First-principles data

formula, space group, case, functional, remark, result, expt.
Mn-Pt-Pd compound MnPt2Pd9, No. 164, -, LDA, -, largest atomic spin magnetic moment 3.836 μB, -
CuAl2CGe, P3m1, -, WC, doubtful: it includes the strain energy of another functional's geometry, E_f 0.30 eV per atom, -
SiGeO4, Pnc2, -, LAK, doubtful: it includes the strain energy of another functional's geometry, E_f -2.30 eV per atom, -
HgN2Si, No. 156, at 2.5 GPa, AM05, doubtful, electronic DOS in a window of about ±0.2 eV centered on the Fermi energy 0.084 states/eV per atom, -
In2GaNAs2, Imm2, -, PBEsol, -, E_f -0.05 eV per atom, -
zinc molybdenum nitride Zn3MoN4, No. 6, -, PET-OMAD-S (machine-learned potential), -, volume 12.3 Å3/atom, "Zn3MoN4 (Pmn21): volume 12.33 Å³/atom (295 K, diffraction)"
Al2PAs, Pmm2, -, PBEsol, -, E_f -0.50 eV per atom, -
F6GeK2, No. 164, "+1.5% uniaxial strain along [0001], other dimensions held", PBEsol, doubtful, harmonic mean of the directional hole effective masses 6.684 m0, -
Fe-Ga compound Fe2Ga, No. 65, at 9 GPa, PBEsol, -, volume 11.3 Å3/atom, -
lead niobium zirconium oxide Pb2NbZrO6, No. 123, -1% biaxial strain in the (001) plane, PBE, -, strain perpendicular to the (001) plane 0.718 %, -
zirconium carbide Zr3C, No. 167, on the lattice of Zr3O, LDA, -, Fermi-level density of states 0.868 states/eV per atom, -
CdSSe2Zn2, No. 156, -, PBE, -, calculated E_gap 1.23 eV, -
GeHf3O8, No. 115, -, PBEsol, -, ρ 9.577 g/cc; unit-cell parameter a 3.496 Å; c-axis length 10.44 Å; mean distance d_avg of the 4 nearest atoms from the Ge site 1.961 Å, -
AlB5N6, No. 38, -, revTPSS, doubtful: it includes the strain energy of another functional's geometry, E_f -0.93 eV per atom, -
calcium chromium fluoride CaCrF4, No. 140, spins ferromagnetic, r2SCAN, -, net magnetization 0.67 μB per atom, -
titanium tungsten oxide TiWO5, No. 31, +0.75% shear strain between [010] and [100], MACE-MPA-0 (machine-learned potential), -, E(ε) − E(0) 0.147 meV/atom; τ_shear 0.463 GPa, -